Calculated properties

Calculations on C<sub>2</sub>H<sub>6</sub>Cd [P2<sub>1</sub>/c] with r2SCAN+D3(BJ) yield a computed direct gap E<sub>g</sub>,dir of 4.215 eV.

Calculations on CH4N2O [Pnma] (at 2 GPa) with M06-HF yield a computed direct gap E<sub>g</sub>,dir of 12.89 eV.

With GLLB-SC, we obtain for Ge<sub>2</sub>SnSiO<sub>8</sub> [Pmmm] a computed direct gap E<sub>g</sub>,dir of 3.635 eV.

Calculations on Y<sub>3</sub>NbO<sub>7</sub> [Cmcm] with evGW0@r2SCAN yield a computed direct gap E<sub>g</sub>,dir of 5.041 eV.

With vdW-DF-cx, we obtain for HgZn<sub>4</sub>S<sub>3</sub>Se<sub>2</sub> [Imm2] ((100) biaxial strain, ε = +2.4%) a computed direct gap E<sub>g</sub>,dir of 0.819 eV.

Calculations on SeF<sub>6</sub> [Im-3m] (at 6 GPa) with HSE06+D3 yield a computed direct gap E<sub>g</sub>,dir of 7.005 eV.

With GLLB-SC, we obtain for V<sub>2</sub>O<sub>5</sub> [Pbam] (at the lattice parameters of Ta<sub>2</sub>O<sub>5</sub>) a computed direct gap E<sub>g</sub>,dir of 2.354 eV. When unstrained V2O5 (Pmmn) is measured, the smallest direct gap is 2.3 eV (powder, diffuse reflectance).

Calculations on wurtzite MgSe (-1.5% strain applied along the [11-20] axis) with MN15 yield a computed direct gap E<sub>g</sub>,dir of 4.742 eV, a total energy per atom referenced to zero strain of 0.844 meV per atom and a uniaxial stress (+ tensile, − compressive) of -0.673 GPa. When unstrained MgSe (zincblende, F-43m) is measured, the band gap is 4.0 eV.

With DD-RSH-CAM, we obtain for BaSrIn<sub>4</sub>O<sub>8</sub> [Pm] (at 4 GPa) a computed direct gap E<sub>g</sub>,dir of 5.072 eV.

Calculations on KH<sub>2</sub>PO<sub>3</sub>Se [Cm] ([100], [010] shear strain component = +2.4%) with HSE06@PBE yield a computed direct gap E<sub>g</sub>,dir of 5.162 eV.

With HSE06+D3, we obtain for C13H10N4Se5 [C2] (remark: doubtful: the cells may differ in a second way, such as a distortion that only some of them made, so their differences needn't come from the stated change) a computed direct gap E<sub>g</sub>,dir of 1.632 eV.

With HSE06+D3, we obtain for CSe<sub>2</sub> [P4<sub>2</sub>/mnm] a computed direct gap E<sub>g</sub>,dir of 3.254 eV, a c<sub>11</sub> of 2.78 GPa, a c<sub>12</sub> of 2.79 GPa, a c<sub>13</sub> of 2.48 GPa, a c<sub>33</sub> of 3.89 GPa and a c<sub>44</sub> of 0.91 GPa.

With HSE03, we obtain for SrBi<sub>2</sub>O<sub>4</sub> [C2/m] (at 3 GPa) a computed direct gap E<sub>g</sub>,dir of 3.450 eV.

Calculations on C<sub>5</sub>H<sub>8</sub>Te<sub>3</sub> [C2/c] (at 4 GPa) with rVV10 yield a computed direct gap E<sub>g</sub>,dir of 0.445 eV.

With sX-LDA, we obtain for stannite Cu2HgGeS4 [I-42m] (+2% uniaxial strain along [100]) a computed direct gap E<sub>g</sub>,dir of 1.212 eV. In the lab, unstrained Cu2HgGeS4 (high-temperature orthorhombic, Pmn21) shows a band gap of 1.6 eV.

With GW (G₀W₀@r2SCAN), we obtain for CBrN [Pmmn] a computed direct gap E<sub>g</sub>,dir of 8.735 eV.

Calculations on H<sub>2</sub>TaNbO<sub>6</sub> [R3] with RS-DDH yield a computed direct gap E<sub>g</sub>,dir of 4.418 eV.

Calculations on C<sub>18</sub>H<sub>22</sub>Al<sub>2</sub>O<sub>4</sub>Se<sub>2</sub> [P-1] with HSE06+D3 yield a computed direct gap E<sub>g</sub>,dir of 4.922 eV.

Calculations on Ca<sub>2</sub>SbI [P3m1] with GW (G₀W₀@PBE) yield a computed direct gap E<sub>g</sub>,dir of 2.721 eV.

Calculations on BaSrTi2Sn4O12 [I4mm] with GW (G₀W₀@HSE06) yield a computed direct gap E<sub>g</sub>,dir of 3.629 eV.

With RS-DDH, we obtain for double perovskite Ba<sub>2</sub>ZnWO<sub>6</sub> a computed direct gap E<sub>g</sub>,dir of 4.887 eV.

With HSE06 hybrid DFT, we obtain for Cd<sub>3</sub>Mg<sub>2</sub>STe<sub>4</sub> [Cm] a computed direct gap E<sub>g</sub>,dir of 1.975 eV, a Voigt–Reuss–Hill shear modulus of 14.98 GPa, a Young's modulus (Voigt–Reuss–Hill average) of 40.08 GPa, a ν<sub>H</sub> of 0.338, a longitudinal sound velocity v<sub>l</sub> (polycrystalline) of 3.586 km/s and a transverse sound velocity v<sub>t</sub> of the polycrystalline aggregate of 1.774 km/s.

With r2SCAN meta-GGA, we obtain for ZnIn<sub>2</sub>CdF<sub>6</sub> [P4/mmm] (at 3 GPa) a computed direct gap E<sub>g</sub>,dir of 3.229 eV.

Calculations on CaMgSn<sub>2</sub>P<sub>4</sub> [I-4] with DD-RSH-CAM yield a computed direct gap E<sub>g</sub>,dir of 1.940 eV.